Mo4NbSi (Amm2, orthorhombic), -1% uniaxial deformation along [001]
functional: DFT-r2SCAN
remark: without LO-TO splitting
ω_max(Γ): 304 cm-1

GaAgPt2 (I4/mmm, tetragonal)
functional: DFT-HSE06
remark: without LO-TO splitting
ω_max(Γ): 205 cm-1

Ru3Zr5 (P4/mmm, tetragonal), under uniaxial strain of -2.25% in the [110] direction, other dimensions fixed
functional: CHGNet 0.3.0 (machine-learned potential)
remark: without LO-TO splitting
ω_max(Γ): 172 cm-1

Tl2LaAcSe2S2 (P2/m, monoclinic), applied [010]–[100] shear of +1.5%
functional: DFT-PBEsol
remark: without LO-TO splitting
ω_max(Γ): 223 cm-1

BaMgB2O5 (C2)
functional: SevenNet-0+D3(BJ) (machine-learned potential)
remark: without LO-TO splitting
ω_max(Γ): 1320 cm-1

ordered Mg0.25Cd0.75Te (P-4m2, tetragonal)
functional: DFT-r2SCAN
remark: without LO-TO splitting
ω_max(Γ): 265 cm-1

chalcopyrite ZnSiAs2 (I-42d), at 3 GPa
functional: DFT-PBEsol
remark: without LO-TO splitting
ω_max(Γ): 407 cm-1

In2Ni3Ge (P6/mmm, hexagonal), (11-20) plane strained biaxially by -2.4%, remaining dimensions unchanged
functional: DFT-HSE06
remark: without LO-TO splitting
ω_max(Γ): 338 cm-1

NiPdZn2As2 (P-4m2), +1.5% uniaxial strain along [100], other dimensions held
functional: DFT-PBEsol
remark: without LO-TO splitting
ω_max(Γ): 230 cm-1

B1 CrC
functional: DFT-HSE06
remark: without LO-TO splitting
ω_max(Γ): 400 cm-1

SnPtS2Se2 (C2/m), -0.8% uniaxial strain along [001]
functional: rVV10
remark: without LO-TO splitting
ω_max(Γ): 300 cm-1

Cd2MgS2Te (P3m1, trigonal), ε_biax = +3% in the (0001) plane
functional: DFT-HSE06
remark: without LO-TO splitting
ω_max(Γ): 298 cm-1

Cd4Zn2SeTe5 (P3m1, trigonal), ε_biax = -1.5% in the (0001) plane
functional: DFT-r2SCAN
remark: without LO-TO splitting
ω_max(Γ): 218 cm-1

Pt3TeSe5 (P3m1, trigonal)
functional: rVV10
remark: without LO-TO splitting
ω_max(Γ): 204 cm-1

Sn8AuAgIr2 (I4/mmm, tetragonal)
functional: MACE-MPA-0 (machine-learned potential)
remark: without LO-TO splitting
ω_max(Γ): 144 cm-1

ordered PtS1.5Te0.5 (P3m1, trigonal)
functional: BEEF-vdW
remark: doubtful: it relaxed to a cell whose proportions differ from the given one's by over 8%; without LO-TO splitting
ω_max(Γ): 310 cm-1

Bi2ScO4Br (P4/mmm, tetragonal)
functional: PET-MAD-S 1.6 (machine-learned potential)
remark: without LO-TO splitting
ω_max(Γ): 564 cm-1

GeS2 (Fdd2), +0.8% uniaxial strain along [010]
functional: DFT-PBEsol
remark: without LO-TO splitting
ω_max(Γ): 428 cm-1

Cd5OS4 (I-4m2, tetragonal)
functional: DFT-PBEsol
remark: without LO-TO splitting
ω_max(Γ): 360 cm-1

LaYCu2O2Te2 (P4mm)
functional: MACE-MPA-0 (machine-learned potential)
remark: without LO-TO splitting
ω_max(Γ): 418 cm-1

V5Pd (Cmmm)
functional: SevenNet-l3i5 (machine-learned potential)
remark: without LO-TO splitting
ω_max(Γ): 268 cm-1

ordered HgSe0.75S0.25 (Amm2, orthorhombic), external pressure of 2 GPa
functional: MACE-MPA-0 (machine-learned potential)
remark: without LO-TO splitting
ω_max(Γ): 230 cm-1

TaRbF6 (Fm-3m, cubic), +2% uniaxial deformation along [111]
functional: DFT-PBEsol
remark: without LO-TO splitting
ω_max(Γ): 680 cm-1

ordered In0.5Al0.5YN2 (I-4, tetragonal)
functional: MACE-MPA-0+D3(BJ) (machine-learned potential)
remark: without LO-TO splitting
ω_max(Γ): 611 cm-1

HfSn3O8 (P-4m2, tetragonal), external pressure of 2.5 GPa
functional: DFT-HSE06
remark: without LO-TO splitting
ω_max(Γ): 781 cm-1

MgZn4S3Te2 (Imm2), +2% uniaxial strain along [100]
functional: DFT-PBEsol
remark: without LO-TO splitting
ω_max(Γ): 345 cm-1

Al3PtZr3Ge2 (P-62m, hexagonal)
functional: PET-OMat-S (machine-learned potential)
remark: without LO-TO splitting
ω_max(Γ): 334 cm-1

Pd3Na2O4 (Immm, orthorhombic), +1% uniaxial deformation along [001]
functional: DFT-r2SCAN
remark: without LO-TO splitting
ω_max(Γ): 575 cm-1

InS (R-3m, rhombohedral)
functional: rev-vdW-DF2
remark: without LO-TO splitting
ω_max(Γ): 283 cm-1
experiment: InS (Pnnm): highest zone-centre phonon = 317.6 cm⁻¹ (single crystal, 300 K, Raman scattering)

CsCl-type RhIn (Pm-3m)
functional: MACE-MPA-0 (machine-learned potential)
remark: without LO-TO splitting
ω_max(Γ): 160 cm-1

CuCsFr2F6 (Fm-3m, cubic)
functional: DFT-HSE06
remark: without LO-TO splitting
ω_max(Γ): 494 cm-1

Ta2CoRu5 (I4/mmm), at 6 GPa
functional: DFT-r2SCAN
remark: without LO-TO splitting
ω_max(Γ): 265 cm-1